| Formula | Symmetry | Functional | Remark | ΔH_f [eV atom⁻¹] | experiment |
|---|---|---|---|---|---|
| Sr2ZrHfO6 | Cm | PBEsol | - | -3.42 | - |
| Mg3SSeTe | P3m1 | SevenNet-0 (machine-learned potential) | - | -1.15 | - |
| TlGa2Sb3 | I-4m2 | PBEsol+D3(BJ) | doubtful: it includes the strain energy of another functional's geometry | 0.08 | - |
| NbCo2 | Fd-3m | r²SCAN | - | 0.00 | formation enthalpy -13.7 kcal/mol, or -0.198 eV/atom (298 K) |
| Ba2LaAg3O7 | Pmmm | r²SCAN | - | -1.78 | - |
| CrMoN2 | P3m1 | PBE | doubtful: it includes the strain energy of another functional's geometry | -0.36 | - |
| AgCuAl | I4mm | WC | doubtful: it includes the strain energy of another functional's geometry | -0.12 | - |
| AgGaSSe | I212121 | SevenNet-0 (machine-learned potential) | - | -0.48 | - |
| TaNiSi | F-43m | PBEsol | - | -0.38 | - |
| NaBiO2 | P4mm | PBE | - | -1.19 | - |
| ZrNbSiGe | Pmm2 | PET-OMat-S (machine-learned potential) | - | -0.44 | - |
| WTiO4 | Cmmm | r²SCAN | doubtful: it includes the strain energy of another functional's geometry | -2.64 | - |
| BaSrHfNbO6 | F-43m | SCAN | - | -3.43 | - |
| WPtSi | Amm2 | r²SCAN | doubtful: it includes the strain energy of another functional's geometry | 0.04 | - |
| Na4AuCuP2 | C2/m | SevenNet-0 (machine-learned potential) | - | -0.46 | - |
| iron platinum | Pm-3m | PBEsol | not the ground state | -0.01 | FePt (P4/mmm): formation enthalpy -45.9 kJ/mol (give or take 0.02) |
| GaSb3SeTe5 | Pm | PBE+D3(BJ) | - | -0.17 | - |
| In6NP2As3 | P3m1 | MACE-MPA-0 (machine-learned potential) | - | -0.10 | - |
| MnTe | Cmcm | LDA | - | 0.00 | MnTe (P63/mmc): formation enthalpy -111.3 kJ/mol (powder, 298 K, calorimetry) |
| MoSi2C3 | P3m1 | PBE | - | 0.03 | - |
| germanium dioxide | I-4m2 | MACE-MPA-0 (machine-learned potential) | - | -1.79 | GeO2 (phase not stated): formation enthalpy -580 kJ/mol (298 K) |
| Cd3SeTe2 | P63mc | PET-OMAD-S+D3(BJ) (machine-learned potential) | - | -0.32 | - |
| Sn3Se4Te2 | P3m1 | optB88-vdW | - | -0.26 | - |
| TaCoCuAl | Pmm2 | SCAN | doubtful: it includes the strain energy of another functional's geometry | -0.05 | - |
| Sc2Sb2SeTe5 | Pm | PET-MAD-S 1.6 (machine-learned potential) | - | -0.86 | - |
| Co3PtSiGe | Pm | LDA | doubtful: it includes the strain energy of another functional's geometry | -0.36 | - |
| GaAlO3 | R-3 | rSCAN | doubtful: it includes the strain energy of another functional's geometry | -2.68 | - |
| Ca2TiTaO6 | I4/m | PBE | - | -3.07 | - |
| La2ZnZrO6 | Fm-3m | MACE-MPA-0+D3(BJ) (machine-learned potential) | - | -3.02 | - |
| TaPtS4 | P2/m | r2SCAN+D3(BJ) | - | -0.75 | - |
| MnGaSe2I | P2/m | PBE | not the ground state; doubtful: it includes the strain energy of another functional's geometry | -0.24 | - |
| CuAu-ordered GaInP2 | P-4m2 | PBEsol | - | -0.28 | - |